compound; space group; case; experiment; functional; remark; result
Ti2Au; I4/mmm; -; -; r2SCAN; -; volume 17 Å³/atom
SrAlSiN3; #4; -; -; r2SCAN; -; computed band gap 3.9 eV
Ta3Mo; #65; -; -; r2SCAN; -; "lattice constant a 6.570 Å; lattice constant b 13.02 Å; lattice constant c 3.243 Å; density 15.29 g/cm³; mean distance to the nearest neighbour 2.811 Å"
Ga2AlPAs2; #156; -; -; r2SCAN; -; electron effective mass 0.09 m_e
Ga7P4As3; R3m; -; -; PET-OMat-S (machine-learned potential); -; formation energy -0.4 eV/atom
Ga3AlPN3; #6; -; -; PBEsol; -; lowest optical phonon at the zone centre (negative if imaginary) 90.82 cm⁻¹
YSeF; P4/nmm; -; -; r2SCAN; -; electron effective mass 0.72 m_e
Laves phase CsBi2; -; -; -; MS2; doubtful: it includes the strain energy of another functional's geometry; formation energy -0.3 eV/atom
Rb2CdF2Cl2; #139; P = 4.5 GPa; -; PET-MAD-S 1.6+D3(BJ) (machine-learned potential); -; lowest optical phonon at the zone centre (negative if imaginary) 62.01 cm⁻¹
Ni9In2Sb; #164; -; -; AM05; doubtful: it includes the strain energy of another functional's geometry; energy of mixing from Ni3In and Ni3Sb in the Pm-3m structure -23.31 meV/atom
ordered Sn0.25Si0.25Ge0.5; #156; -; -; GFN1-xTB (tight binding); -; volume 26 Å³/atom
In2Al2As3Sb; #38; -; -; PET-OMAD-S (machine-learned potential); -; bulk modulus 55 GPa
Ba2ZnO3; Immm; -; -; r2SCAN; -; formation energy -2.3 eV/atom
D022 HfAl3; I4/mmm; -; -; r2SCAN; -; "density of states within about 0.2 eV of the Fermi level 0.299 states/eV per atom; mean Fermi velocity 6.920 10⁵ m/s"
Cs2VF4; I4/mmm; -; -; LDA; -; magnetic moment 0.0 μB/atom
Ag2ScF5; #71; -; -; HSE06+BSE; -; binding energy of the lowest direct exciton 1.398 eV
Mg2AuZn3; #166; -; -; BLYP; without LO-TO splitting; highest zone-center phonon 267 cm-1
PrMnSi; #129; -; -; PBEsol; -; magnetic moment 1.3 μB/atom
Co2NiCu3Zn3Al3; #35; -; -; SevenNet-0 (machine-learned potential); -; formation energy -0.3 eV/atom
Sr2AlBiO6; #87; -; -; HLE16; doubtful; hole mass (harmonic mean over directions) 1.706 m_e
CdZn3Se3Te; #25; +2.4% uniaxial strain parallel to [010]; -; PBEsol; -; volume 25 Å³/atom
RuPdAl2; #225; -; -; revTPSS; -; volume 14 Å³/atom
gray As; -; -2% uniaxial strain parallel to [11-20]; -; LDA; -; "density of states within about 0.2 eV of the Fermi level 0.069 states/eV per atom; energy relative to the unstrained cell 3.031 meV/atom; uniaxial stress, positive in tension -2.171 GPa"
ordered Sn0.1Ge0.3Si0.6; #44; -; -; LDA; -; volume 21 Å³/atom
Cs2K2BeBi2; #166; -; -; PET-MAD-S 1.6 (machine-learned potential); -; "elastic constant C44 1.91 GPa; Poisson's ratio (Hill average) 0.362"
ZnTe; P6422; -; ZnTe (F-43m): volume = 28.22 Å³/atom (diffraction); HSE06; -; volume 26 Å³/atom
CaCdAg4; #216; -; -; rSCAN; -; formation energy -0.2 eV/atom
ScNiCoIn; #216; -; -; GAM; -; formation energy -0.3 eV/atom
LaPd4Zn; Cmmm; -4.5% biaxial strain in the (100) plane; -; PET-OMat-S (machine-learned potential); -; "energy relative to the unstrained cell 48.68 meV/atom; mean in-plane stress, positive in tension -9.473 GPa"
Nb6MoSn; #200; -; -; optB88-vdW; -; formation energy -0.1 eV/atom
TaNbSb2O10; #38; -; -; PBEsol; -; bulk modulus 78 GPa
ordered In0.5Ga0.5Sb; #160; -; -; r2SCAN; -; lowest optical phonon at the zone centre (negative if imaginary) 30.74 cm⁻¹